{"compound": "hexagonal ReB₂", "measured": "a = 2.9, c = 7.476 Å (powder X-ray diffraction), density 12.68 g/cm³ (hexagonal, theoretical density from lattice)", "method": "r²SCAN", "length of lattice vector a [Å]": 2.907, "c-axis length [Å]": 7.471, "D_calc [g cm⁻³]": 12.62, "average nearest-neighbor distance ⟨dNN⟩ [Å]": 1.959, "d_min(B–first shell) [Å]": 1.825, "first-shell B bond distance (max.) [Å]": 1.825}
{"compound": "Pd5B", "space_group": "I4/mmm", "system": "-2.4% uniaxial strain along [110]", "method": "GGA-PBE", "length of lattice vector a [Å]": 3.071, "c-axis length [Å]": 18.04, "D_calc [g cm⁻³]": 10.60, "average nearest-neighbor distance ⟨dNN⟩ [Å]": 2.260, "d_min(B–first shell) [Å]": 1.990, "first-shell B bond distance (max.) [Å]": 2.195}
{"compound": "Mn₂MgSe₄", "space_group": "Fd3̄m", "system": "spins ferromagnetic", "method": "LDA", "length of lattice vector a [Å]": 10.30, "D_calc [g cm⁻³]": 5.473, "average nearest-neighbor distance ⟨dNN⟩ [Å]": 2.440}
{"compound": "NbTiSi₄", "space_group": "F222", "method": "GGA-PBEsol", "length of lattice vector a [Å]": 4.778, "unit-cell parameter b [Å]": 8.244, "c-axis length [Å]": 8.584, "D_calc [g cm⁻³]": 4.972, "average nearest-neighbor distance ⟨dNN⟩ [Å]": 2.535, "d_min(Si–first shell) [Å]": 2.519}
{"compound": "Ti₂La₂O₅S", "space_group": "P4/mmm", "method": "GGA-PBEsol", "length of lattice vector a [Å]": 3.945, "c-axis length [Å]": 8.632, "D_calc [g cm⁻³]": 6.001, "average nearest-neighbor distance ⟨dNN⟩ [Å]": 2.151}
{"compound": "CdKSb", "space_group": "P4/nmm", "measured": "a = 4.778, c = 8.277 Å (tetragonal, powder XRD)", "method": "r²SCAN", "length of lattice vector a [Å]": 4.824, "c-axis length [Å]": 8.292, "D_calc [g cm⁻³]": 4.703, "average nearest-neighbor distance ⟨dNN⟩ [Å]": 3.178, "d_min(Sb–first shell) [Å]": 2.976, "first-shell Sb bond distance (max.) [Å]": 2.976}
{"compound": "NbHfLaKO₆", "space_group": "F4̄3m", "method": "GGA-PBEsol", "length of lattice vector a [Å]": 8.094, "D_calc [g cm⁻³]": 6.833, "average nearest-neighbor distance ⟨dNN⟩ [Å]": 2.174, "d_min(Hf–first shell) [Å]": 2.051, "first-shell Hf bond distance (max.) [Å]": 2.051}
{"compound": "NiAl3", "space_group": "R-3m", "measured": "NiAl3 (ε, Pnma): density 3.95 g/cm³", "method": "GGA-PBE", "length of lattice vector a [Å]": 2.855, "c-axis length [Å]": 24.77, "D_calc [g cm⁻³]": 3.978, "average nearest-neighbor distance ⟨dNN⟩ [Å]": 2.557}